Crystal, Symmetry, Method, Remark, Result, experiment
Zn4P6N12Te, I-43m, DFT-r2SCAN, -, shear modulus 84.7 GPa; Young's modulus 217 GPa; Poisson's coefficient ν 0.28; calculated density 4.32 g cm⁻³; bulk modulus (K) 167 GPa; universal anisotropy factor A_U 0.25, "density 4.32 g/cm³ (cubic, from X-ray cell)"
La4BiTe2S, P2/m, r2SCAN+rVV10, "metallic, and in good metals electrons carry most of the heat", "Pugh's ratio B/G 1.92; compressional wave velocity 3.96 km/s; transverse sound velocity 2.20 km/s; average acoustic velocity 2.45 km/s; T_Debye 229 K; κ_L,min 0.46 W/(m K)", -
Eu3Bi2S4F4, I4/mmm, r2SCAN+rVV10, -, saturation magnetisation μ_0M_s 0.91 T; spin polarisation P(E_F) 84 %, "saturation moment per atom 1.291 μB (polycrystal, saturation value of a Brillouin fit to M(H) at 5 K)"
Sn(PO4)(OH), P-1, DFT-HSE06, -, calculated bandgap 5.27 eV, -
Ti6In2S, P-62m, DFT-r2SCAN, -, mean atoms-in-molecules (AIM) charge on Ti 0.80 e; mean atoms-in-molecules (AIM) charge on In -1.42 e; mean atoms-in-molecules (AIM) charge on S -1.98 e, -
MgGaAlTe4, I-4, r2SCAN+rVV10, -, zz component of the Mg electric-field-gradient tensor in its principal axis system 0.25 ×10²¹ V/m²; Mg quadrupolar asymmetry parameter η_Q 0.00; magnitude of C_Q(Mg) 1.22 MHz; highest zero-field quadrupole resonance frequency of the Mg nuclei 0.366 MHz; zz component of the Ga electric-field-gradient tensor in its principal axis system -0.45 ×10²¹ V/m²; Ga quadrupolar asymmetry parameter η_Q 0.00, -
hexagonal Ni3Sn, -, DFT-r2SCAN, -, partial DOS of Ni 3d states at E_F per eV and Ni atom 0.54; partial DOS of Sn 5s states at E_F per eV and Sn atom 0.043; partial DOS of Sn 5p states at E_F per eV and Sn atom 0.22, -
L21 Ru2TiSi, -, DFT-r2SCAN, -, energy offset between the first and second valence bands 0.00 eV, -
Ba2Ga5Ge3, P-4m2, DFT-r2SCAN, -, resistivity–mean free path product along the worst axis 315 ×10⁻¹⁶ Ω m², -
CsCaCdI5, C2/c, r2SCAN+rVV10, -, magnitude of C_Q(Ca) 2.16 MHz; highest zero-field quadrupole resonance frequency of the Ca nuclei 0.458 MHz; zz component of the Cd electric-field-gradient tensor in its principal axis system -3.53 ×10²¹ V/m²; Cd quadrupolar asymmetry parameter η_Q 0.10, -
K2LiBP2O8, P21/c, DFT-r2SCAN, -, elastic constant C11 75.9 GPa; elastic constant C12 18.8 GPa; elastic constant C13 41.9 GPa; elastic constant C22 150 GPa; elastic constant C23 39.7 GPa; elastic constant C33 92.6 GPa, -
Cs3CeF7, Cm, DFT-r2SCAN, -, E_above_hull 0.0 meV/atom; cohesive energy of the solid 4.60 eV/atom; calculated density 4.17 g cm⁻³, -
TbPdSn, Pnma, DFT-r2SCAN, -, elastic constant C44 43.4 GPa; elastic constant C55 42.8 GPa; elastic constant C66 38.9 GPa, -
LaPd2Cu, R-3m, DFT-r2SCAN, -, resistivity–mean free path product along the worst axis 22.3 ×10⁻¹⁶ Ω m², -
Cu2MnGaS4, I-42m, DFT-r2SCAN, "metallic, and in good metals electrons carry most of the heat", "Pugh's ratio B/G 3.20; compressional wave velocity 5.13 km/s; transverse sound velocity 2.41 km/s; average acoustic velocity 2.71 km/s; T_Debye 304 K; κ_L,min 0.78 W/(m K)", -
ZrTa2B6, P6/mmm, DFT-r2SCAN, -, imaginary part of the dielectric constant due to interband transitions at 3 eV 8.0; imaginary part of the dielectric constant due to interband transitions at 5 eV 9.9, -
Zr4FeIr, I422, DFT-r2SCAN, -, zz component of the Zr electric-field-gradient tensor in its principal axis system 9.15 ×10²¹ V/m²; Zr quadrupolar asymmetry parameter η_Q 0.95; magnitude of C_Q(Zr) 38.9 MHz; highest zero-field quadrupole resonance frequency of the Zr nuclei 10.4 MHz; zz component of the Fe electric-field-gradient tensor in its principal axis system -4.56 ×10²¹ V/m²; Fe quadrupolar asymmetry parameter η_Q 0.00, -
Y3ZrPt12, P4/mmm, DFT-r2SCAN, -, imaginary part of the dielectric constant due to interband transitions at 0.5 eV 18; imaginary part of the dielectric constant due to interband transitions at 0.75 eV 16; imaginary part of the dielectric constant due to interband transitions at 1 eV 11; imaginary part of the dielectric constant due to interband transitions at 1.25 eV 20; imaginary part of the dielectric constant due to interband transitions at 1.5 eV 17; imaginary part of the dielectric constant due to interband transitions at 2 eV 31, -
SrCu4Au8, I4/mmm, DFT-r2SCAN, -, average Bader volume of Sr 16.6 Å³; average Bader volume of Cu 11.7 Å³; average Bader volume of Au 19.7 Å³, -
MgNb2Ni9, P4/mmm, DFT-r2SCAN, -, unscreened plasma frequency 2.16 eV; Fermi velocity v_F (rms) 3.33 ×10⁵ m/s; bulk resistivity × electron mean free path 44.7 ×10⁻¹⁶ Ω m²; minimum plasma frequency 1.71 eV; maximum plasma frequency 2.36 eV; ρλ product along the best axis 38.2 ×10⁻¹⁶ Ω m², -
Cu2Sb, C2/m, r2SCAN+rVV10, -, per-atom electron population of the occupied Cu(3d) states 9.8; occupied Cu 3d band center relative to the Fermi level -3.27 eV; per-atom electron population of the occupied Sb(5s) states 1.8; occupied Sb 5s band center relative to the Fermi level -9.41 eV; per-atom electron population of the occupied Sb(5p) states 3.7; occupied Sb 5p band center relative to the Fermi level -3.70 eV, -
Y5Zn2Te2, Cmce, r2SCAN+rVV10, -, bulk elastic modulus 62 GPa, -
La3Ag4Al2, C2/m, DFT-r2SCAN, -, partial DOS of La 5d states at E_F per eV and La atom 1.10; partial DOS of La 4f states at E_F per eV and La atom 0.14; partial DOS of Ag 4d states at E_F per eV and Ag atom 0.071; partial DOS of Al 3p states at E_F per eV and Al atom 1.10, -
Au2GeSb, Pmmn, DFT-r2SCAN, -, unscreened plasma frequency 6.85 eV; Fermi velocity v_F (rms) 10.1 ×10⁵ m/s; bulk resistivity × electron mean free path 11.2 ×10⁻¹⁶ Ω m²; minimum plasma frequency 6.83 eV; maximum plasma frequency 6.87 eV; ρλ product along the best axis 11.0 ×10⁻¹⁶ Ω m², -